DFT results

## hexagonal Mg$_{14}$CrGa (space group P$\bar{6}$m2), neutral Cr-on-Mg antisite defect (next to 1 Cr, 1 Ga and 10 Mg), 32-atom supercell
LDA results
remark: doubtful: the run may have ended in a false, metastable or unconverged electronic or spin state
DOS within ~0.4 eV of E$_{F}$: 0.763 states/eV per atom
total spin magnetic moment of the cell: 0.000 μB
highest spin magnetic moment among all atomic sites: 0.000 μB

## tetragonal HfTiMoNi (space group P4mm)
HSE12 results
DOS within ~0.4 eV of E$_{F}$: 0.550 states/eV per atom

## (0001) hexagonal MoIr$_{3}$ surface (space group P6$_{3}$/mmc), 6.6 Å thin film
PBEsol results
surface energy: 2.86 J m-2

## tetragonal Mn$_{2}$IrPtSn$_{2}$ (space group P$\bar{4}$m2)
WC results
remark: doubtful
net spin moment: 1.19 μB per atom
experiment: MnPt0.5Ir0.5Sn (alloy, cubic half-Heusler, F-43m): saturation moment per atom = 0.9267 μB (5 K, SQUID-VSM isothermal magnetisation)

## orthorhombic CsAg$_{2}$BrCl$_{2}$ (space group Cmcm)
HSE06@PBE results
theoretical band-gap energy: 3.47 eV

## MgY$_{2}$Sc, thin film exposing the (110) face, thickness ~7 Å, Cd replacing the outermost Mg atoms
PBEsol results
theoretical band-gap energy: 0.00 eV

## Rb4RhO4 (space group C2/m)
PBEsol results
theoretical band-gap energy: 0.45 eV

## orthorhombic TaRhCu$_{2}$Ni$_{2}$ (space group Imm2)
r2SCAN results
polycrystalline shear wave velocity: 2.966 km/s
Debye temperature (elastic): 428.4 K